We ran DFT (r2SCAN) on MnNi₄ (#87) and found that its DOS within ~0.4 eV of EF is 0.821 states/eV per atom, its spin polarization P close to the Fermi level is -60.66 %, its shear modulus (VRH average) is 90.37 GPa, its Hill Young's modulus EH is 233.6 GPa, its elastic tensor component C11 is 287.4 GPa and its elastic tensor component C12 is 119.5 GPa. Measurements on MnNi4 (alloy, Fm-3m) find a Young's modulus of 191 GPa (nanoindentation).
We ran AM05 on Hf₃ZrMo₆Cr₂ (#160) and found that its DOS within ~0.4 eV of EF is 0.654 states/eV per atom.